Simulation summary

According to PET-OMAD-S+D3(BJ) (machine-learned potential), tetragonal BiOBr (P4/nmm) (-3% biaxial strain in the (001) plane) (remark: doubtful: it relaxed to a cell whose proportions differ from the given one's by over 8%) has a volume of 19.3 Å³ per atom. Experiment gives unstrained BiOBr (P4/nmm) a volume of 20.64 Å³/atom (diffraction).
According to rMS-RPBEl, Co5NbTi4 (P4/mmm, no. 123) (4 GPa) has a calculated band gap of 0.00 eV.